1. cubic Hf4S (Pm-3m, #221): SCAN+rVV10 volume 21.2 Å3/atom
2. trigonal Hf6PtSn (P3, #143): PET-MAD-S 1.6 (machine-learned potential) formation energy -0.38 eV per atom
3. orthorhombic Hf3ZrO8 (Amm2, #38), +3% (001) biaxial strain: optB88-vdW calculated VBM–CBM gap 3.85 eV
4. Li7Cu (Fm-3m): BEEF-vdW volume 17.1 Å3/atom
5. rhombohedral Cd3ZnS4 (R-3m, #166), at 8 gigapascals: PBEsol+D3 (remark: doubtful: the gap is so narrow that the bands may be crossed or inverted) calculated VBM–CBM gap 0.05 eV
6. monoclinic MnPt2Pd8 (C2/m, #12), opposite spins on successive (001) layers: DFT-r2SCAN density of states within about 0.4 eV of the Fermi energy 1.241 states/eV per atom, maximum atom-resolved spin moment 4.278 Bohr magnetons, energy difference ΔE with respect to the ferromagnetically initialised state 20.82 meV per Mn atom
7. TlPbGeO3F (P-6m2): QSGW calculated VBM–CBM gap 4.76 eV
8. tetragonal CaP2S4 (I4/m, #87): DFT-PBEsol density of states within about 0.2 eV of the Fermi energy 0.344 states/eV per atom
9. MgCd2Zn2O5 (P1), -3% biaxial strain in the (001) plane, other dimensions held: DFT-r2SCAN average distance from each atom to its closest neighbor 1.970 Å, minimum first-shell coordination distance d_min of Zn 1.917 Å, first-shell Zn bond distance (max.) 1.957 Å
10. orthorhombic ScTiRu (Pmmm, #47): DFT-r2SCAN formation energy -0.43 eV per atom
11. CuAl3In2Se8 (P-4): HSE12 calculated VBM–CBM gap 1.98 eV
12. tetragonal Zn3Hg2S4Se (I-4m2, #119): PET-OMat-S (machine-learned potential) bulk modulus K 58 GPa
13. trigonal Ti3Co2Cu (P-3m1, #164): DFT (LDA) density of states within about 0.2 eV of the Fermi energy 1.289 states/eV per atom, maximum atom-resolved spin moment 0.003 Bohr magnetons
14. tetragonal In2AsSb2P5 (I-4m2, #119): DFT-PBEsol formation energy 0.19 eV per atom
15. rhombohedral Rb2KHg3Bi2 (R-3m, #166), with the lattice vectors of Rb2KAu3Bi2: SCAN calculated VBM–CBM gap 0.00 eV
16. gamma-nickel(II) orthosilicate, uniaxial ε_[111] = -1.5%, ε_⊥ = 0: DFT-PBEsol maximum atom-resolved spin moment 1.551 Bohr magnetons, E_strain 2.443 meV atom⁻¹, σ_uniaxial (tensile > 0) -5.181 GPa; vs experiment: Ni2SiO4 (Pnma): ordered moment 2.08 μB (for Ni, the larger of two sites' moments, at 2 K, by neutron diffraction, on a powder)
17. ScAgCu4 (F-43m): DFT-r2SCAN density of states within about 0.2 eV of the Fermi energy 0.604 states/eV per atom, Hill shear modulus 46.57 GPa, VRH-averaged elastic modulus E 125.0 GPa, c11 189.7 GPa, c12 102.8 GPa, c44 48.79 GPa
18. trigonal Na2Nb2Se3S (P3m1, #156): DFT-r2SCAN Debye temperature from elastic constants 366.2 K
19. tetragonal V5S2 (I4/mmm, #139): r2SCAN+SOC (remark: doubtful: it includes the strain energy of another functional's geometry) formation energy -0.62 eV per atom
20. In3AlN3P (P3m1): rMS-RPBEl density of states within about 0.2 eV of the Fermi energy 0.086 states/eV per atom
21. TiRuCoCu (Pmmm): MACE-MPA-0 (machine-learned potential) (remark: doubtful: it relaxed to a cell whose proportions differ from the given one's by over 8%) formation energy -0.21 eV per atom
22. tetragonal Sr2Mn2OSe2F2 (I4/mmm, #139), opposite spins on successive (101) layers: DFT-r2SCAN calculated lowest direct bandgap 1.650 eV
23. hexagonal Nb2PtAl3 (P6_3/mmc, #194): DFT-PBEsol formation energy -0.68 eV per atom
24. BaAu2HfSe4 (I222): PET-OMAD-S (machine-learned potential) minimum optical phonon frequency ω_min at the Γ point (imaginary modes negative) 23.45 cm-1
25. orthorhombic SnZrO3 (Amm2, #38), (010) biaxial strain, ε_∥ = +1%, ε_⊥ = 0: DFT-HSE06 calculated VBM–CBM gap 2.94 eV
26. Os6BSi2 (P-62m): DFT-HSE06 calculated VBM–CBM gap 0.00 eV
27. orthorhombic LaZn4Ga2 (Cmmm, #65), at 5 gigapascals: DFT-r2SCAN Debye temperature from elastic constants 334.2 K
28. cubic CrIn (Fd-3m, #227): r2SCAN+rVV10 volume 18.8 Å3/atom
29. cubic TiNb15 (Pm-3m, #221), (110) biaxial strain, ε_∥ = +2.4%, ε_⊥ = 0: DFT-HSE06 calculated VBM–CBM gap 0.00 eV
30. orthorhombic Ba5SrTi4O14 (Amm2, #38), uniaxially strained by +1% along [001]: DFT-HSE06 calculated VBM–CBM gap 3.38 eV
31. tetragonal Ca4Au3Sb (I4/mmm, #139): DFT-r2SCAN minimum optical phonon frequency ω_min at the Γ point (imaginary modes negative) 32.49 cm-1
32. tetragonal PtAlO4 (P-42_1m, #113): DFT-r2SCAN calculated VBM–CBM gap 0.00 eV